At the HSE06 level, Pb4CdSTe4 (R3m) (+1.2% [11-20]/[1-100] shear strain) shows a mean distance to the nearest neighbour of 3.088 Å, a shortest distance from Pb to its first shell of neighbours of 2.977 Å and a longest distance from Pb to its first shell of neighbours of 3.289 Å.
According to r2SCAN+D3(BJ)-ATM, MgGa2HfO6 (R3) (+2.4% strain along the [11-20] axis, no transverse cell relaxation) has a mean electronic relative permittivity of 3.977 and a long-wavelength refractive index (mean over directions) of 1.994.
At the PET-OMAD-S (machine-learned potential) level, HfZrC (P3m1) shows a bulk modulus of 122 GPa.
According to PET-OMAD-S (machine-learned potential), lithium oxide (Fm-3m) (uniaxial strain ε = +1.5% along [001]) has a volume of 8.1 Å³ per atom. When unstrained Li2O (Fm-3m) is measured, the volume is 8.26 Å³/atom (diffraction).
At the r²SCAN level, Tl2PBi (I-42d) (fixed In2PBi cell) (remark: without LO-TO splitting) shows a top optical phonon of 295 cm⁻¹.
According to PBEsol, LaAuInGe2 (I-4m2) (fixed LaAuAgGe2 cell) has a density of states within about 0.2 eV of the Fermi level of 0.464 states/eV per atom, a Drude plasma energy (mean over directions) of 5.455 eV, a Drude plasma energy (in the basal plane) of 4.278 eV, a Drude plasma energy (along c) of 7.256 eV, a resistivity times mean free path, ρλ (mean over directions) of 12.64 10⁻¹⁶ Ω m² and a resistivity times mean free path, ρλ (in the basal plane) of 20.82 10⁻¹⁶ Ω m².
According to r²SCAN, ZrAuCuAl (F-43m) has a volume of 16.6 Å³ per atom.
At the TPSS level, pentalithium gallate (P2/m) shows a volume of 8.4 Å³ per atom. Measurements on Li5GaO4 (Pbca) find a volume of 9.60 Å³/atom (diffraction).
According to r²SCAN, orthorhombic AgCNS (-3% biaxial strain parallel to (001)) has an energy relative to the unstrained cell of 3.654 meV/atom and a mean in-plane stress, positive in tension of -0.943 GPa.
At the LDA level, SrCaI2Br2 (P-1) shows a theoretical band gap of 3.01 eV.
At the PBEsol level, Na2Cu2TiTe4 (C2/m) shows a density of states within about 0.2 eV of the Fermi level of 0.304 states/eV per atom, a shear modulus (Hill average) of 13.49 GPa, a Young's modulus (Hill average) of 36.05 GPa, a Poisson's ratio (Hill average) of 0.337, a longitudinal speed of sound in a polycrystal of 3.109 km/s and a transverse speed of sound in a polycrystal of 1.543 km/s.
According to HSE06, Nb5Ga (P2/m) (uniaxial strain ε = +0.75% along [100]) has a density of states within about 0.2 eV of the Fermi level of 0.719 states/eV per atom.
According to MS2, CaFe2Si2N (I4/mmm) (remark: doubtful: it includes the strain energy of another functional's geometry) has an energy of formation of -0.55 eV per atom.
According to PBEsol, Ca2Zn4AlGa3 (C222) has a density of states within about 0.4 eV of the Fermi level of 0.345 states/eV per atom, a highest zone-centre vibration of the computed cell of 268.5 cm⁻¹ and an energy of mixing from CaZn2Al2 and CaZn2Ga2 in the I4/mmm structure of -1.445 meV/atom.
At the HSE06 level, CsAuHgTe2 (Cmme) shows a volume of 39.0 Å³ per atom.
At the r2SCAN0 level, AgInTe2 (I-42d) shows a theoretical band gap of 1.81 eV. In experiments on it, the band gap is 0.96 eV.